Q: What does r²SCAN give for Sc substituting for Hf in SrHfO3 in Pnma (1 in 8)?
A: The substitutional energy is 3.18 eV.

Task: estimate the PBE result for a substitutional Sb impurity at the Si site in ordered MgGe<sub>0.5</sub>Si<sub>0.5</sub>N<sub>2</sub> in No. 7 (sublattice concentration 1/4).
Answer: computed max. energy gap near E<sub>F</sub> 2.203 eV and computed HOMO-LUMO energy gap ΔE<sub>HL</sub> 0.000 eV

Task: estimate the PBEsol result for AgCdO<sub>4</sub>P in No. 63.
Answer: cell volume per atom 12.4 Å³ per atom

Q: What does HSE06@PBE give for a (11-20) slab of AsGaILi in No. 160 (8.3-Å-thick slab)?
A: The ionization energy is 5.56 eV.

Q: What does SCAN give for AlBGa<sub>2</sub>N<sub>8</sub>Zn<sub>6</sub> in No. 1?
A: The hole eff. mass (directional harmonic avg.) is 1.078 mₑ.

Q: What does LDA give for a substitutional Br impurity at the S site in CrCs<sub>2</sub>S<sub>2</sub> in No. 72 (25% Br doping) (remark: doubtful)?
A: The density of states N(E) averaged over approximately E<sub>F</sub> ± 0.4 eV is 0.325 states/eV per atom and the spin polarization ratio near the Fermi energy is 74.41 %.

Q: What does PET-MAD-S 1.6 (machine-learned potential) give for B2 AsTh?
A: The cell volume per atom is 24.1 Å³ per atom.
Experiment gives AsTh (Fm-3m) a volume of 26.62 Å³/atom (diffraction).

Q: What does MACE-MPA-0 (machine-learned potential) give for a neutral C monovacancy (site 2 of 3) in C<sub>5</sub>Hf<sub>3</sub>W<sub>3</sub> in No. 8 (supercell size: 33 atoms, reference: pure elements)?
A: The energy of formation is 1.23 eV.

Task: estimate the PET-OMAD-S (machine-learned potential) result for AgPt in No. 123 (remark: doubtful: the cell and its end members may not have kept one structure).
Answer: ΔE<sub>mix</sub> vs. Fm-3m Pt and Fm-3m Ag 67.29 meV per atom

Q: What does PET-OMat-S (machine-learned potential) give for a free-standing 2D crystal of 3R-InSe (1 layer thick) (remark: doubtful: it includes the strain energy of another functional's geometry)?
A: The heat of formation is -0.52 eV atom⁻¹.

Task: estimate the PBE result for a substitutional B impurity at the C site in AlCN<sub>3</sub>Nb<sub>3</sub> in No. 25 (sublattice concentration 1/4).
Answer: density of states N(E) averaged over approximately E<sub>F</sub> ± 0.4 eV 0.344 states/eV per atom

Q: What does AM05 give for a (1 1 0) slab of L10 FeNi (5.2-Å-thick slab)?
A: The magnetic moment per atom is 1.71 μB per atom.

Q: What does PBE+D4 give for a (1 1 0) slab of diaspore (AlHO<sub>2</sub>) in No. 62 (5.5-Å-thick slab) (remark: doubtful: the cells may differ in a second way, such as a distortion that only some of them made, so their differences needn't come from the stated change)?
A: The computed smallest valence-to-conduction band gap at the same k-point is 3.407 eV.

Q: What does r²SCAN give for HfTaNbN3 in Cm?
A: The density of states N(E) averaged over approximately E<sub>F</sub> ± 0.4 eV is 0.314 states/eV per atom.

Task: estimate the SevenNet-l3i5 (machine-learned potential) result for AlInO<sub>3</sub> in No. 161 (remark: without LO-TO splitting).
Answer: ω<sub>max</sub>(Γ) 669 1/cm

Q: What does PBEsol give for a substitutional Ga impurity at the Al site in Al<sub>2</sub>CaSi<sub>2</sub> in No. 164 (25% Ga doping)?
A: The density of states N(E) averaged over approximately E<sub>F</sub> ± 0.4 eV is 0.163 states/eV per atom.